Calculations on monoclinic VSi17N24 [Pm, monoclinic] with r²SCAN yield a cell volume per atom of 10.5 A^3/atom. With GGA-PBEsol, we obtain for CsCl-type CoGa a cell volume per atom of 11.4 A^3/atom. Experiment gives it a volume of 11.98 Å³/atom (diffraction). Calculations on monoclinic Cu24SbP7Se16S16 [Cm, monoclinic] with r2SCANh yield a cell volume per atom of 19.0 A^3/atom. With r²SCAN, we obtain for orthorhombic Mg3NbRh4 [Pmmm, orthorhombic] a cell volume per atom of 15.1 A^3/atom. With r2SCAN+rVV10, we obtain for tetragonal Sc3Mg3In2 [P4/mmm, tetragonal] (no spin) a cell volume per atom of 22.4 A^3/atom. Calculations on BaPdZn [P63/mmc] with r²SCAN yield a cell volume per atom of 26.6 A^3/atom. Calculations on orthorhombic Mo16Ni31Os [Fmm2, orthorhombic] with r²SCAN yield a cell volume per atom of 12.1 A^3/atom. With r²SCAN, we obtain for orthorhombic ordered Zr0.25Ti0.75N [Cmmm, orthorhombic] a cell volume per atom of 10.2 A^3/atom.